Calculated properties

tetragonal Ti₂TaAl in P4/mmm, no. 123; PBEsol; cell volume per atom 16.5 Å3/atom
hexagonal InGaO₃ in P6₃/mmc, no. 194; PBEsol+D3(BJ) (remark: doubtful: it includes the strain energy of another functional's geometry); heat of formation -1.88 eV atom⁻¹
monoclinic La₄As₂SbBi in P2/m, no. 10, uniaxial strain ε = +2.4% along [100]; PET-OMAD-S (machine-learned potential); strain energy 2.391 meV per atom; uniaxial normal stress (compression negative) 1.038 GPa
Sr4PBiO in I4mm; vdW-DF-cx; theoretical lowest direct bandgap 1.171 eV
PbSi3CGe3 in P3m1; PET-OMAD-S (machine-learned potential); heat of formation 0.32 eV atom⁻¹
rhombohedral Kr in R3̄m, no. 166; DD-r²SCANH; theoretical bandgap energy 12.09 eV [experiment: Kr (solid): band gap = 11.6 eV (between occupied and unoccupied single-particle bands)]
tetragonal Hf₂Co₂Zn in P4/mbm, no. 127; PET-OMat-S (machine-learned potential); lowest ω_opt(Γ) (< 0 if imaginary) -65.26 cm⁻¹
orthorhombic BiNbO₄ in Cmc2₁, no. 36, uniaxial strain ε = +2% along [010]; PBEsol; hole effective mass (harmonic mean over directions) 1.437 m₀; strain energy 1.314 meV per atom; uniaxial normal stress (compression negative) 1.879 GPa
cubic Sr₂TiSnO₆ in Fm3̄m, no. 225; HSEsol; theoretical bandgap energy 4.77 eV
orthorhombic CoPtCuAl₃ in Cmmm, no. 65; r²SCAN; cell volume per atom 12.9 Å3/atom
Ti2SSe3, sheet; r²SCAN; mean nearest-neighbour (NN) spacing 2.486 Å; thickness d from the bottommost to the topmost atom 3.087 Å; unit-cell edge length a 3.523 Å; length of lattice vector b 6.103 Å; mean bond length between the Ti site and its 6 nearest neighbours 2.523 Å
trigonal RbNaPb₂P₂ in P3m1, no. 156; PBEsol; heat of formation -0.23 eV atom⁻¹
SrPt4Bi6 in C2/c; MACE-MPA-0 (machine-learned potential); lowest ω_opt(Γ) (< 0 if imaginary) 20.43 cm⁻¹
tetragonal CaAg₂Si₂ in I4/mmm, no. 139, under biaxial strain of -1.2% in the (100) plane; r²SCAN+rVV10; cell volume per atom 18.5 Å3/atom
triclinic Sr₁₀N₄SeS₃ in P1, no. 1, (010) biaxial strain, ε∥ = -3%, ε⊥ = 0; r²SCAN; hole effective mass (harmonic mean over directions) 1.983 m₀; strain energy 19.29 meV per atom; ⟨σ∥⟩ (tension positive) -4.282 GPa
pyrite-type SiN₂; HSE06; unit-cell edge length a 4.419 Å; ρ_calc 4.317 g/cc; mean nearest-neighbour (NN) spacing 1.598 Å; shortest N–X distance (X in the first shell) 1.454 Å; distance from N to its farthest first-shell neighbor 1.454 Å [experiment: a = 4.437 Å]
orthorhombic LaFeO₃ in Imma, no. 74, under biaxial strain of +1.6% in the (001) plane; SevenNet-l3i5 (machine-learned potential); cell volume per atom 12.8 Å3/atom [experiment: unstrained LaFeO3 (Pnma): volume = 12.14 Å³/atom (275 K, diffraction)]
tetragonal MgLa₂Cu₃Al₄ in P4̄m2, no. 115, under biaxial strain of -2.4% in the (100) plane; HSE06; DOS near EF (about ±0.2 eV) 0.472 states/eV per atom
AuGaS2 in I-42d, on the lattice of AgGaS2; r²SCAN; CBM effective mass 0.07 m₀
rhombohedral PNi₂GaO₆ in R3, no. 146; PBEsol; bulk elastic modulus 208 GPa
TiPdGe in Pnma, at 20 GPa; LDA; DOS near EF (about ±0.4 eV) 0.409 states/eV per atom
rhombohedral Pd₂Se₃ in R3̄m, no. 166; rVV10; cell volume per atom 20.3 Å3/atom
TiCr2AlC2 in P63/mmc, +2% uniaxial strain along [0001], other dimensions held; r²SCAN; total magnetic moment per atom 0.49 μB/atom
cubic TaIrCu₄ in F4̄3m, no. 216; PBEsol (remark: without LO-TO splitting); top zone-centre optical mode 404 cm⁻¹